DFT results

Formula  Symmetry  Case  Functional  Remark  Result  experiment
Fe3GaBi  R-3m  -1.6% biaxial strain in the (0001) plane  DFT (PBE)  -  lattice parameter along the a axis 5.278 Å; lattice parameter c 18.79 Å; mass density 9.806 g/cm3; mean distance to the closest neighbouring atom 2.569 Å; shortest Bi nearest-neighbour distance 2.681 Å; longest Bi bond length in the first coordination shell 3.475 Å  -
Ga3InO6  No. 8  -3% biaxial strain in the (010) plane  DFT (r2SCAN)  -  electron effective mass 0.24 m0  -
Al2Cd  No. 164  -  DFT (PBEsol)  -  atomic volume 18.1 Å³ per atom  -
TiHfCN  P4/mmm  -0.8% biaxial strain in the (100) plane  SevenNet-l3i5 (machine-learned potential)  -  atomic volume 11.1 Å³ per atom  -
tungsten trisulphide (WS3)  No. 191  -  DFT (PBE)  -  atomic volume 28.0 Å³ per atom  -
NaCuO  I4/mmm  +2% biaxial strain in the (001) plane, other dimensions held  DFT (PBEsol)  -  mean distance to the closest neighbouring atom 2.011 Å; shortest Na nearest-neighbour distance 2.365 Å; longest Na bond length in the first coordination shell 2.428 Å  -
PdCuIn  P3m1  -  DFT (PBE)  -  atomic volume 16.3 Å³ per atom  -
TiMoSi4  F222  -  DFT (PBE)  -  lattice parameter along the a axis 4.691 Å; lattice parameter b 8.286 Å; lattice parameter c 8.560 Å; mass density 5.114 g/cm3; mean distance to the closest neighbouring atom 2.517 Å; shortest Ti nearest-neighbour distance 2.553 Å  -
ceria (CeO2)  Fm-3m  -  DFT (PBE)  -  lowest zone-center optical phonon frequency (negative if imaginary) 256.4 cm^-1; mean electronic dielectric constant ε∞ 7.954; long-wavelength refractive index n∞ averaged over polarisation directions 2.820; optical birefringence (extraordinary minus ordinary) 0.000  electronic permittivity = 5.31 (fluorite), refractive index = 2.2 (fluorite, infrared)
CN2NbTa2  No. 6  -  DFT (PBEsol)  -  formation energy per atom -1.01 eV/atom  -
CSn7  No. 215  -4.5% biaxial strain in the (001) plane  PET-OMat-S (machine-learned potential)  -  strain energy per atom 18.28 meV per atom; average of the two in-plane principal stresses (tension taken as positive) -2.105 GPa  -
Mo3Ru12W  No. 25  -  DFT (PBEsol)  -  N(E) within ~0.4 eV of EF 0.956 states/eV per atom  -
KLaZr2O6  Amm2  -  SevenNet-l3i5+D3(BJ) (machine-learned potential)  without LO-TO splitting  ω_max(Γ) 744 cm^-1  -
θ-tantalum mononitride  -  +2.4% uniaxial strain along [1-100]  vdW-DF  without LO-TO splitting  ω_max(Γ) 505 cm^-1  -
Au2SnTe4Zn  No. 121  -  DFT (PBEsol)  -  mass density 7.313 g/cm3; mean distance to the closest neighbouring atom 2.688 Å; lattice parameter along the a axis 6.280 Å; lattice parameter c 12.53 Å; avg. NN distance at the Te site (4 neighbors) 2.719 Å  -
In2GaAlSbAs3  Pmm2  -  vdW-DF-cx  -  calculated direct gap Eg,dir 0.243 eV  -
La2FeAlO6  P4/mmm  at 1.5 GPa  DFT (PBE)  doubtful  largest local spin magnetic moment μ_spin 2.249 μ_B  -
GaInO3 II  -  +3% uniaxial strain along [0001]  GW (G0W0 from PBE)  -  calculated direct gap Eg,dir 2.994 eV  unstrained GaInO3 (β-Ga2O3 type, C2/m): band gap = 3.3 eV (approximate)
antimony tritelluride (Sb2Te3)  No. 166  -  PET-OMAD-S+D3(BJ) (machine-learned potential)  without LO-TO splitting  ω_max(Γ) 163 cm^-1  highest zone-centre phonon = 165 cm⁻¹ (rhombohedral, Raman spectroscopy)
AlNb4Te8  No. 216  +3% biaxial strain in the (111) plane  DFT (r2SCAN)  -  N(E) within ~0.4 eV of EF 0.484 states/eV per atom  -
Cd2Hg2S3Se  P3m1  -1% biaxial strain in the (10-10) plane  Stillinger-Weber (force field)  -  atomic volume 25.4 Å³ per atom  -
Bi2Co3Te2  No. 12  -  DFT (PBE)  -  magnetic moment per atom 0.20 μ_B/atom  -
rutile hafnium dioxide  No. 136  -  PET-MAD-S 1.6 (machine-learned potential)  -  ΔE (vs. Pca21 phase) 19.74 meV per atom  -
CdTe2Zn  No. 156  -3% uniaxial strain along [11-20]  DFT (PBE)  -  mean ε_trans 0.859 %  -
CdMg2Se4Zn  No. 156  -  PET-OMAD-S+D3(BJ) (machine-learned potential)  without LO-TO splitting  ω_max(Γ) 320 cm^-1  -
Pb2ZrSnO6  P4/mmm  -  DFT (PBEsol)  doubtful  harmonic mean of the directional hole effective masses 1.642 m0  -
Sr2HfPbO6  Fm-3m  at 4.5 GPa  mBJ  -  electron effective mass 0.44 m0  -
SiGe  Ama2  -  GFN1-xTB (tight binding)  -  atomic volume 23.1 Å³ per atom  -
MgMnS2  Cm  -  DFT (PBE)  not the ground state  formation energy per atom -0.85 eV/atom  -
Ge3Li2O12Sc2Si  No. 1  -  rigid-ion Morse (force field)  without LO-TO splitting  ω_max(Γ) 1044 cm^-1  -
S2Ti3  No. 155  -  PET-OMat-S (machine-learned potential)  -  atomic volume 16.6 Å³ per atom  -
copper antimony disulphide (CuSbS2)  No. 62  +5.4% shear strain between [100] and [001]  DFT (PBEsol)  -  mean distance to the closest neighbouring atom 2.322 Å; shortest S nearest-neighbour distance 2.256 Å; longest S bond length in the first coordination shell 2.490 Å  -